Computed values

Experimentally, unstrained Li2Si3O7 (Pbcm) has a volume of 11.95 Å³/atom (298 K, diffraction). Li2Si3O7 (Pbcm) (+1.6% uniaxial strain along [100]) was studied in PET-OMat-S (machine-learned potential), where its volume equals 12 Å³/atom. Ag2ScAsSe4 (Imma) was studied in DFT (LDA) (remark: doubtful: it includes the strain energy of another functional's geometry), where its formation energy equals -0.5 eV/atom. Mg4SSe2Te (Pmm2) (at 2 GPa) was studied in MACE-MPA-0 (machine-learned potential), where its volume equals 27 Å³/atom. Within rev-vdW-DF2, tetragonal Mg1 O4 Sn3 (P4mm) is found to have a formation energy of -1.7 eV/atom.